Simulation summary

compound, space group, functional, volume [Å³ per atom], experiment
C40 TaGe2, P6422, LDA, 15.5, volume 15.79 Å³/atom (diffraction)